Computed values

DFT-PBEsol run on rock-salt HfN (Fm-3m, no. 225), -1.2% equibiaxial strain in (110) finished: DOS within ~0.2 eV of E_F = 0.296 states/eV per atom, average v_F = 11.03 10⁵ m/s, intraband plasma frequency ω_p (isotropic average) = 9.393 eV, ρ × λ (directional average) = 6.419 10⁻¹⁶ Ω m², strain energy per atom = 5.482 meV atom⁻¹, average in-plane normal stress (+ tensile, − compressive) = -6.649 GPa [expt.: HfN (Fm-3m): plasma energy = 8.01 eV (film, 295 K, Drude-Lorentz fit to published optical spectra)]
optB88-vdW run on CsCl-type CdCa finished: volume = 27.7 A^3/atom
DFT-PBEsol run on Pd finished: volume = 14.6 A^3/atom [expt.: volume = 14.75 Å³/atom (diffraction)]
PET-OMAD-S (machine-learned potential) run on Ge5Sn (I-4m2) (remark: without LO-TO splitting) finished: highest-frequency Γ mode without LO–TO splitting = 267 cm-1
DFT-PBEsol run on Ti2CGe MAX phase (P63/mmc), +0.75% uniaxial strain along [0001] finished: strain energy per atom = 0.537 meV atom⁻¹, uniaxial stress σ (positive in tension) = 1.876 GPa
DFT (LDA) run on Ag (Fm-3m) finished: volume = 16.0 A^3/atom [expt.: volume = 17.06 Å³/atom (diffraction)]
DFT (LDA) run on In3N2As (P3m1, no. 156) finished: DOS within ~0.2 eV of E_F = 0.163 states/eV per atom
DFT-r2SCAN run on inverse perovskite InTi3C finished: E_form = -0.67 eV per atom